zinc-blende boron phosphide in F4̄3m, No. 216, (110) slab, 14.4 Å film
functional: PBEsol
conduction band minimum below the vacuum level: 5.23 eV

VSnO₄ in Cmmm, No. 65, (100) slab, 13.0 Å film
functional: PET-OMat-S (machine-learned potential)
surface energy γ: 0.96 J/m^2

ordered W₀.₅Mo₁.₅N in Imm2, No. 44, (100) slab, 4.2 Å film
functional: PBEsol
electronic DOS in a window of about ±0.2 eV centered on the Fermi energy: 0.915 states/eV per atom

LiYAlSi₂ in Imm2, No. 44, (100) slab, 4.0 Å film
functional: PBEsol
work function Φ: 3.45 eV

NaH (sodium hydride) in I4/mmm, No. 139, Cd_{Na}, under +1% of biaxial strain in the (001) plane, 1 in 16
functional: PBE
unit-cell parameter a: 3.455 angstrom
lattice parameter c: 4.791 angstrom
mean dopant-site bond length (CN = 6): 2.387 angstrom
ΔV_atom/V_atom: 0.045 %

CuPt-ordered InGaSb2 in R3m
functional: HSE06+D3(BJ)-ATM
theoretical VBM–CBM gap: 0.00 eV
lab value: Ga0.5In0.5Sb (alloy, F-43m): band gap = 0.43 eV

ScAlO₃ (scandium aluminate) in R3c, No. 161
functional: PBE
ε(0): 16.1

MnP-type palladium monosilicide, (100) slab, 8.4 Å film
functional: PBE
average nearest-neighbor distance ⟨d_NN⟩: 2.429 angstrom
geometric slab thickness excluding atomic radii: 7.407 angstrom
minimum distance between any two atoms: 2.388 angstrom

Sc₂AlGaO₆ in R3, No. 146
functional: SevenNet-l3i5 (machine-learned potential)
volume: 10.7 A^3/atom

ordered Ta₀.₅Nb₀.₅P₂ in Cm, No. 8, Hf_{Nb}, 1 in 6
functional: PBEsol
theoretical HOMO-LUMO energy gap ΔE_HL: 0.000 eV

ordered W₀.₅Mo₀.₅Si₂ in C2/m, No. 12, W_{Mo}⁰, 36-atom cell, from the pure elements
functional: PBEsol
E_form: 0.46 eV

Pt (platinum) in Cmcm, No. 63
functional: PBEsol
volume: 15.1 A^3/atom
lab value: Pt (Fm-3m): volume = 15.08 Å³/atom (diffraction)

InGaAlSb₃ in Pm, No. 6
functional: r2SCAN
hole effective mass (harmonic mean over directions): 0.095 m_0

FePt in R-3m
functional: revPBE
electronic DOS in a window of about ±0.2 eV centered on the Fermi energy: 0.737 states/eV per atom
mean Fermi speed: 4.581 10⁵ m/s
spin polarisation in the vicinity of the Fermi level: -49.45 %
largest atomic spin magnetic moment: 2.894 μB
lab value: FePt (P4/mmm): ordered moment = 2.8 μB (for Fe)

TaMoS₂Se₂ in P3m1, No. 156, As_{S} (next to 3 Ta), 1 in 8
functional: SevenNet-0 (machine-learned potential)
remark: doubtful: it includes the strain energy of another functional's geometry
substitutional energy: 1.30 eV

Pt₃Pd₂Ni₃Si₄ in Pm, No. 6, Ga_{Si} (next to 2 Ni, 1 Pd and 4 Pt), 1 in 8
functional: PBE
unit-cell parameter a: 6.249 angstrom
unit cell dimension b: 3.619 angstrom
lattice parameter c: 7.239 angstrom
mean dopant-site bond length (CN = 7): 2.511 angstrom
ΔV_atom/V_atom: 0.795 %

YBi₂SbS₆ in Cm, No. 8, 2D sheet, 1 layer
functional: PBE+D3(BJ)
cleavage energy: 0.33 J/m^2

NaMg₄Sc in F4̄3m, No. 216
functional: PBE
electronic DOS in a window of about ±0.4 eV centered on the Fermi energy: 0.733 states/eV per atom

ThGe₂ (thorium digermanide) in Cmcm, No. 63, (001) slab, 9.9 Å film
functional: r²SCAN+SOC
remark: doubtful
electronic DOS in a window of about ±0.2 eV centered on the Fermi energy: 0.477 states/eV per atom

SnGeSiN₄ in Pm, No. 6, Ge_{Si}⁰ (site 1 of 2), 28-atom cell, from the pure elements
functional: PET-OMat-S (machine-learned potential)
E_form: 1.99 eV

hexagonal tungsten carbide in P6̄m2, No. 187, P_{C}, 1 in 18
functional: PBE
remark: doubtful: it includes the strain energy of another functional's geometry
substitutional energy: 1.11 eV

CdO in Fm-3m, (110) surface, 9.9 Å film
functional: BLYP
electronic DOS in a window of about ±0.2 eV centered on the Fermi energy: 0.178 states/eV per atom

rock-salt SnAs in Fm-3m, Ge substituting for As, 1 in 16
functional: LDA
substitutional energy: 0.53 eV

GaAl2PAs2 in P3m1, neutral Ga vacancy, 24-atom cell
functional: LDA
theoretical HOMO-LUMO energy gap ΔE_HL: 0.000 eV

gamma-triphosphorus pentanitride
functional: PBEsol
average high-frequency dielectric constant: 5.318
mean long-wavelength refractive index: 2.306

ordered Hf₀.₅Zr₀.₅N in P6̄m2, No. 187, (112̄0) slab, 6.3 Å film
functional: r2SCAN
work function Φ: 3.94 eV

ordered CdTe₀.₇₅S₀.₂₅ in P4̄3m, No. 215
functional: PBEsol
hole effective mass (harmonic mean over directions): 0.142 m_0

CoAl₅ in P2/m, No. 10, (001) slab, 19.4 Å film
functional: PBEsol
surface energy γ: 1.10 J/m^2

ordered ZnTe₀.₂₅Se₀.₇₅ in P4̄3m, No. 215, Te_{Se}⁰, 32-atom cell, from the pure elements
functional: r2SCAN
E_form: 0.63 eV

CoCuAl in F4̄3m, No. 216, (110) slab, 7.7 Å film
functional: PBEsol
theoretical VBM–CBM gap: 0.00 eV

ScAl3O6 in R3, neutral Sc vacancy, 40-atom cell
functional: r²SCAN+rVV10
theoretical width of the largest electronic gap close to E_F: 5.001 eV
theoretical HOMO-LUMO energy gap ΔE_HL: 0.000 eV

rutile germanium dioxide in P4₂/mnm, No. 136, (001) slab, 4.3 Å film
functional: LDA
conduction band minimum below the vacuum level: 6.32 eV